With HSE06@PBE, we obtain for an ultrathin sheet of SrBiTe2F a computed band gap of 0.93 eV.
With GW (G0W0@PBE), we obtain for PbBi2HfO6 (R32) (under an applied pressure of 6 GPa) a computed band gap of 1.29 eV.
Calculations on ScSbSTe2 (R3m) with PBE+D3(BJ) yield a computed band gap of 0.51 eV.
Calculations on ordered W0.5Mo0.5N (Pmc2_1) (biaxially strained by +1.5% in the (100) plane) with r²SCAN yield a computed band gap of 0.00 eV.
With r²SCAN, we obtain for Au2In6Sn (P-3m1) a computed band gap of 0.00 eV.
With PBE, we obtain for Ti3MoRuCo (P4mm) (biaxially strained by +0.5% in the (001) plane) a computed band gap of 0.00 eV.
With B3LYP, we obtain for InScS3 (P6_3/mmc) a computed band gap of 2.31 eV.
With PBE, we obtain for Sr2GaSbO6 (P4/mmm) a computed band gap of 0.30 eV. Measurements on Sr2GaSbO6 (B-site ordered tetragonal double perovskite, I4/m) find a band gap of 3.83 eV (powder, 300 K, diffuse reflectance).
Calculations on ZnO (F-43m) with GW (G0W0@PBE) yield a computed band gap of 1.91 eV. In experiments on it, the band gap is 3.27 eV (zinc blende).
Calculations on FeCoNi (Imm2) with WC yield a computed band gap of 0.00 eV.
Calculations on LiAgF2 (P4/mmm) with HSE06@PBE yield a computed band gap of 2.14 eV.
With GW (G0W0@PBE), we obtain for LiAlS2 (P3m1) (biaxially strained by -3% in the (0001) plane) a computed band gap of 3.46 eV.
With r²SCAN, we obtain for Hg3Bi2 (P-3m1) a computed band gap of 0.00 eV.
Calculations on ordered Hf0.5Zr0.5S2 (P-3m1) (-4.5% [1-100] uniaxial strain, lateral dimensions fixed) with HSE06@PBE yield a computed band gap of 1.29 eV.
Calculations on Hf2N2O (I4/mmm) with RPBE yield a computed band gap of 1.97 eV.
With GW (G0W0@PBEsol), we obtain for ordered W0.5Mo0.5SSe (P3m1) (+2% [11-20] uniaxial strain, lateral dimensions fixed) a computed band gap of 1.14 eV. When W0.5Mo0.5SSe (alloy, P63/mmc) is measured, the optical gap is 1.74 eV (nanostructure, UV-Vis absorbance).
With HSE06@PBE, we obtain for ordered YTa0.5Nb0.5O4 (P2) a computed band gap of 5.56 eV.
With r²SCAN, we obtain for In2AlAs3 (Imm2) (in the unit cell of In2AlP3) a computed band gap of 1.47 eV.
Calculations on ordered Sn0.5Si0.5O2 (Pmn2_1) with HSE06@PBE yield a computed band gap of 3.54 eV.
With HSE06@PBE, we obtain for ZnAl2O4 spinel (Fd-3m) (+0.75% uniaxial strain along [111]) a computed band gap of 5.85 eV.
With HSE06@PBE, we obtain for γ-AlH3 (biaxially strained by -3% in the (010) plane) a computed band gap of 4.37 eV. Measurements on unstrained AlH3 (R-3c) find an optical gap of 3.72 eV (powder, UV-vis diffuse reflectance absorption edge).
With GW (G0W0@PBE), we obtain for ordered Sc0.25Al0.75N (P3m1) a computed band gap of 4.45 eV.
With PBEsol, we obtain for ZrTi2N3 (P2/m) a computed band gap of 0.00 eV.
Calculations on SrPbTi2O6 (I4mm) with PBE0 yield a computed band gap of 4.03 eV. Experiment gives Pb0.5Sr0.5TiO3 (alloy) an optical gap of 3.55 eV (film).